First-principles data

At the r2SCAN+U level, PbCrO3 (Pm-3m, No. 221) shows a mean atomic volume of 11.4 Å³ per atom.
According to DFT-r2SCAN, HfAgAu2 (Fm-3m, No. 225) has a mean atomic volume of 18.1 Å³ per atom.
According to r2SCAN+rVV10, C12H7CuN6O2 (P21) has a mean atomic volume of 11.3 Å³ per atom.
At the DFT-r2SCAN level, HfTi2C (R-3m, No. 166) shows a mean atomic volume of 15.4 Å³ per atom.
According to DFT-r2SCAN, Ba8Sb (I4/mmm, No. 139) has a mean atomic volume of 57.0 Å³ per atom.
According to r2SCAN+rVV10, CdUO2(TeO3)2 (C2/m, No. 12) has a mean atomic volume of 15.3 Å³ per atom.
At the DFT-r2SCAN level, V5Ru2 (C2/m, No. 12) shows a mean atomic volume of 13.2 Å³ per atom.
According to r2SCAN+rVV10, Rb4CeAc3S8 (R-3m, No. 166) has a mean atomic volume of 31.8 Å³ per atom.
At the DFT-r2SCAN level, FePd6Sb (P4/mmm, No. 123) shows a mean atomic volume of 15.3 Å³ per atom.
At the DFT-r2SCAN level, Cs2KMn(CN)6 (P21/c, No. 14) shows a mean atomic volume of 22.1 Å³ per atom. As measured, it has a volume of 22.13 Å³/atom (293 K, diffraction).
According to DFT-r2SCAN, V2MnFe (Fm-3m, No. 225) has a mean atomic volume of 13.2 Å³ per atom.
According to DFT-r2SCAN, YMg4In2 (P42/mnm, No. 136) has a mean atomic volume of 24.1 Å³ per atom.
According to r2SCAN+rVV10, Ba2CuAsP (Cmc21, No. 36) has a mean atomic volume of 29.2 Å³ per atom.
At the DFT-r2SCAN level, SrRhAl3 (P4/nmm, No. 129) shows a mean atomic volume of 20.7 Å³ per atom.
At the DFT-r2SCAN level, La2Pt4B (P21/m, No. 11) shows a mean atomic volume of 20.3 Å³ per atom.
At the r2SCAN+rVV10 level, LaEuTe4 (P4mm, No. 99) shows a mean atomic volume of 31.4 Å³ per atom.